Simulation summary

YLaAl2O6 (R3) was studied in MACE-MPA-0 (machine-learned potential), where its minimum optical phonon frequency ω<sub>min</sub> at the Γ point (imaginary modes negative) equals 123.8 cm^-1.
Bi1 O6 Sr2 Ta1 (I4/m) was studied in GGA-PBE, where its a-axis lattice constant equals 5.933 angstrom, its c equals 8.635 angstrom, its ρ<sub>calc</sub> equals 7.223 g cm⁻³ and its mean nearest-neighbor separation equals 2.162 angstrom.
orthorhombic monostrontium ruthenate (+2.4% biaxial strain in the (100) plane) was studied in PET-OMat-S (machine-learned potential), where its V/N equals 13 Å3/atom. In experiments on unstrained SrRuO3 (Pnma), the volume is 12.08 Å³/atom (diffraction).
Cr1 O6 Sc1 Sr3 (R-3c) was studied in r²SCAN, where its maximum site-projected spin moment equals 2.810 μB.